C (carbon) (R3̄m), 2D form, 4 monolayers; r2SCAN+rVV10 (remark: doubtful); work function: 4.35 eV [experiment: C (graphene, P63/mmc): work function = 4.34 eV (monolayer, film)]
alpha-copper indium selenide, Cd(In) defect, 1-in-8 replacement; r2SCAN+rVV10; substitution energy: 0.30 eV